Crystal & Space group & Method & Theoretical band gap [eV] & experimental value \\
\hline
GeS$_{7}$Sb$_{4}$ & P$\bar{3}$m1, #164 & HSE06+D3 & 0.61 & - \\
CeInNSe$_{2}$ & R$\bar{3}$m, #166 & hybrid DFT (HSE06) & 1.85 & - \\
Ac3Au3As4 & I-43d & hybrid DFT (HSE06) & 0.54 & - \\
Be2Al2O5 & C2221 & hybrid DFT (HSE06) & 8.01 & - \\
Ni$_{5}$O$_{15}$Sr$_{6}$ & R$\bar{3}$, #148 & r2SCAN+U & 1.22 & - \\
BePt$_{4}$S$_{5}$ & I$\bar{4}$m2, #119 & hybrid DFT (HSE06) & 1.75 & - \\
SbTe$_{3}$ & R$\bar{3}$m, #166 & rev-vdW-DF2 & 0.00 & - \\
In$_{10}$Rb$_{3}$Sb$_{7}$ & Cc, #9 & hybrid DFT (HSE06) & 0.39 & - \\
As2Se3 & R-3m & hybrid DFT (HSE06) & 0.83 & As2Se3 (amorphous): optical gap = 1.73 eV (optical absorption and reflectivity) \\
Fe$_{3}$Na$_{4}$O$_{16}$P$_{4}$Sr & Pm, #6 & r2SCAN+U & 3.03 & - \\
As$_{3}$GaMgSi & C222$_{1}$, #20 & r2SCAN+rVV10 & 1.33 & - \\
Li2Zn3Ge3O4N4 & P2221 & hybrid DFT (HSE06) & 3.56 & - \\
cubic barium stannate & Pm$\bar{3}$m, #221 & hybrid DFT (HSE06) & 2.61 & band gap = 2.97 eV (cubic perovskite, single crystal, 300 K, STEM-EELS) \\
LiAlGeSi6As2 & P3m1 & hybrid DFT (HSE06) & 0.38 & - \\
PbBi(OH)Te$_{2}$·2H$_{2}$O & Cm, #8 & hybrid DFT (HSE06) & 1.83 & - \\
BaTa2O6 & Fm-3m & hybrid DFT (HSE06) & 3.43 & BaTa2O6 (orthorhombic): band gap = 4.1 eV \\
KO$_{6}$SrTaTi & F$\bar{4}$3m, #216 & DD-RSH-CAM with spin-orbit coupling & 4.30 & - \\
As$_{2}$O$_{9}$Te$_{2}$ & R$\bar{3}$c, #167 & hybrid DFT (HSE06) & 3.63 & - \\
BiKMg$_{2}$Se & P2$_{1}$/m, #11 & r2SCAN+rVV10 & 1.76 & - \\
PdSe$_{4}$Sn & P2/c, #13 & HSE06+D3 & 0.22 & - \\
rock-salt LaN & Fm-3m & TASK & 0.68 & - \\
O$_{7}$PbTi$_{3}$ & P2$_{1}$/m, #11 & hybrid DFT (HSE06) & 3.41 & - \\
SiF & P-3m1 & hybrid DFT (HSE06) & 1.30 & - \\
CsRbMgGeTe4 & C2 & DD-r2SCANH with spin-orbit coupling & 2.44 & - \\